Calculated properties

Calculations on Pd3Ge2 [Cmcm, No. 63] with r²SCAN+rVV10 yield a bulk modulus of 159 GPa. With r²SCAN, from the Fermi surface, we obtain for Ni3B [Pnma] a mean plasma frequency of 3.56 eV. Calculations on CaYZn10 [Pmmm, No. 47] with r2SCAN yield a volume of 16.8 Å³ per atom. Calculations on Al2VO5 [C2/c, No. 15] with r²SCANh yield a formation energy of -3.07 eV per atom. With r2SCAN, we obtain for Heusler Co2TiSn [Fm-3m] a largest atomic moment of 1.25 μB, a magnetisation of 0.42 T, a size of the spin polarisation at Fermi level of 100 % and a lead of parallel spins over the best other order of 122 meV per magnetic atom. Measurements on Co2TiSn (Fm-3m) find an ordered moment of 1.03 μB (for Co, Moment per Co) and a saturation moment per atom of 0.482 μB (L2_1). Calculations on α-GeSe [Pnma] with HSE06+D3 yield a calculated least direct gap of 1.41 eV, a density of 5.42 g/cm³ and an energy above competing phases of -42 meV/atom. When it is measured, the smallest direct gap is 1.15 eV (single crystal, room-temperature absorption) and the density is 5.6 g/cm³ (orthorhombic, 298 K). Calculations on Ba3In4O9 [R32, No. 155] with r²SCAN0 yield an electronic permittivity of 3.82, a lowest optical vibration at Γ of -52 cm⁻¹ and a highest vibration at Γ, with the longitudinal shift of 717 cm⁻¹. Calculations on Bi2ZnFe2O8(OH)2 [P2_1/c, No. 14] with r²SCAN+U yield a lowest optical vibration at Γ of -86 cm⁻¹. With r²SCAN+rVV10, we obtain for K2CdGeS4 [I-42m, No. 121] a shear modulus of 17 GPa and a Young's modulus of 43 GPa. Calculations on Gd3CuO6 [P-1] (gap: HSE06, wavelength: 589, thickness: 30) with r²SCAN+U with independent particles and HSE06's gap, at 589 nm yield a refractive index at 589 nm, if that lies below the direct gap of 2.48 and a birefringence at 589 nm, if that lies below the direct gap of 0.655. With r²SCAN+U+rVV10, we obtain for triclinic copper(II) metavanadate (remark: without scattering by spins) a lattice thermal conductivity along a at 300 K by the Boltzmann equation in r2SCAN+U of 7.44 W/(m K), a lattice thermal conductivity along b at 300 K by the Boltzmann equation in r2SCAN+U of 5.78 W/(m K), a lattice thermal conductivity along c at 300 K by the Boltzmann equation in r2SCAN+U of 4.82 W/(m K), a mean lattice thermal conductivity with one isotope of each element at 300 K by the Boltzmann equation in r2SCAN+U of 5.63 W/(m K) and a lattice thermal conductivity in r2SCAN+U with dispersion forces at 300 K in the best direction of 7.76 W/(m K). Calculations on Mn2Ge [Fmmm] with r2SCAN yield a largest atomic moment of 3.53 μB, a magnetisation of 0.00 T, a size of the spin polarisation at Fermi level of 0.00 % and a lead of parallel spins over the best other order of -65 meV per magnetic atom. Calculations on Y2IrZn [P2_1/m, No. 11] with r2SCAN yield a shear modulus of 24 GPa and a Young's modulus of 66 GPa. Calculations on Y3Ru [Pnma] with r2SCAN yield a volume of 26.9 Å³ per atom. Calculations on hexagonal zirconium monophosphide [P6_3/mmc, No. 194] with r2SCAN yield a phonon-limited resistivity at 300 K along the best direction in r2SCAN, with any correction for spin-orbit coupling of 24.99 μΩ cm. Calculations on Rb2HfS3 [Pnma, No. 62] with HSE06 yield a calculated least direct gap of 2.90 eV.